{"formula": "ReAg2Cl6 (rhenium silver chloride)", "sg": "R-3", "xc": "DFT (PBE)", "net moment [μB/atom]": 0.33}
{"formula": "RuCoNi intermetallic", "sg": "P3m1", "case": "(11-20) facet, 3.8 Å thick layer", "xc": "vdW-DF-cx", "net moment [μB/atom]": 0.78}
{"formula": "MnNiP (manganese nickel phosphide)", "sg": "Pnma", "case": "(010) facet, 5.2 Å thick layer", "xc": "DFT (PBE)", "net moment [μB/atom]": 1.10}
{"formula": "FeCoNi", "sg": "Imm2", "case": "(010) surface, 5.3 Å film", "xc": "DFT (PBEsol)", "net moment [μB/atom]": 1.76}
{"formula": "VCo2Ni intermetallic", "sg": "R-3m", "xc": "DFT (LDA)", "net moment [μB/atom]": 0.00}
{"formula": "VS2", "sg": "P63/mmc", "case": "sheet, 4 layers", "xc": "DFT (PBEsol)", "net moment [μB/atom]": 0.19}
{"formula": "MgMnS2 (magnesium manganese sulfide)", "sg": "Cm", "case": "(010) facet, 7.3 Å thick layer", "xc": "WC", "remark": "not the ground state", "net moment [μB/atom]": 1.25}
{"formula": "VPtSi", "case": "(110) film, about 8 Å thick (on the ordered crystal's own axes), with Nb for the outermost Si", "xc": "vdW-DF-C09", "net moment [μB/atom]": 0.30}
{"formula": "FeCoPtNi intermetallic", "sg": "R3m", "measured": "Fe0.25Co0.25Ni0.25Pt0.25 (alloy, Fm-3m): saturation moment per atom 1.456 μB (50 K, isothermal magnetization curve)", "xc": "DFT (PBE)", "net moment [μB/atom]": 1.36}
{"formula": "NaCrSSe", "sg": "R3m", "xc": "DFT (PBE)", "net moment [μB/atom]": 0.75}
{"formula": "Ti2TaNbO8 (titanium tantalum niobium oxide)", "sg": "Immm", "xc": "RPBE", "net moment [μB/atom]": 0.14}
{"formula": "Rh2CoNiAl4", "sg": "P4/mmm", "xc": "r2SCAN+rVV10", "net moment [μB/atom]": 0.05}
{"formula": "Sc2Co2SnSi (scandium cobalt tin silicide)", "sg": "Fmm2", "xc": "DFT (LDA)", "net moment [μB/atom]": 0.00}
{"formula": "Na2CuO2", "sg": "Immm", "case": "(010) surface, 9.1 Å film", "xc": "RPBE", "net moment [μB/atom]": 0.00}
{"formula": "chromium diantimonide (010)", "sg": "Pnnm", "case": "10.3 Å thick layer", "xc": "DFT (r2SCAN)", "remark": "not the ground state", "net moment [μB/atom]": 1.12}
{"formula": "ThFe2CSi (100)", "sg": "Cmcm", "case": "5.8 Å thick layer", "xc": "r2SCAN+rVV10", "net moment [μB/atom]": 0.60}
{"formula": "rutile vanadium dioxide (100)", "sg": "P42/mnm", "case": "11.3 Å thick layer", "xc": "DFT (PBEsol)", "net moment [μB/atom]": 0.33}
{"formula": "Mo4FeCoB4", "sg": "P4/m", "xc": "DFT (PBE)", "net moment [μB/atom]": 0.20}
{"formula": "cobalt", "case": "slab model of the (110) surface, thickness ≈ 8 Å", "xc": "DFT (PBE)", "net moment [μB/atom]": 1.70}
{"formula": "MnNiP2S6", "sg": "C2", "xc": "rev-vdW-DF2", "net moment [μB/atom]": 0.69}
{"formula": "Fe4Co intermetallic", "sg": "I4/m", "xc": "DFT (PBEsol)", "net moment [μB/atom]": 2.37}
{"formula": "Ru2FeSn", "sg": "Fm-3m", "case": "(110) surface, 4.3 Å film", "xc": "DFT (r2SCAN)", "net moment [μB/atom]": 1.21}
{"formula": "cobalt monogermanide (110)", "sg": "Pm-3m", "case": "10.2 Å thick layer", "xc": "AM05", "net moment [μB/atom]": 0.22}
{"formula": "MgTiAgTl intermetallic", "case": "slab model of the (110) surface, ~10 Å thick, outermost Tl replaced by Ga", "xc": "DFT (r2SCAN)", "net moment [μB/atom]": 0.31}
{"formula": "CoFe", "sg": "P21/m", "measured": "CoFe (phase not stated): saturation moment per atom 2.4 μB (293 K)", "xc": "PW91", "net moment [μB/atom]": 2.16}
{"formula": "NbVO4", "sg": "I41md", "xc": "hybrid DFT (HSE06)", "net moment [μB/atom]": 0.33}
{"formula": "V2MnFe intermetallic", "sg": "P4/mmm", "case": "(110) facet, 6.0 Å thick layer", "xc": "DFT (PBE)", "remark": "doubtful", "net moment [μB/atom]": 0.18}
{"formula": "MnFe2Co intermetallic", "sg": "Imm2", "xc": "DFT (PBE)", "net moment [μB/atom]": 2.03}
{"formula": "VGaSb (vanadium gallium antimonide)", "sg": "P3112", "case": "(0001) facet, 9.3 Å thick layer", "xc": "DFT (PBEsol)", "net moment [μB/atom]": 0.26}
{"formula": "AgRh intermetallic", "sg": "P4/mmm", "xc": "DFT (PBE)", "net moment [μB/atom]": 0.28}
{"formula": "MoCrSi2 (molybdenum chromium silicide)", "sg": "P21", "xc": "DFT (LDA)", "net moment [μB/atom]": 0.25}
{"formula": "CrPCl", "sg": "P3m1", "case": "2D sheet, N = 2 layers", "xc": "DFT (LDA)", "net moment [μB/atom]": 0.67}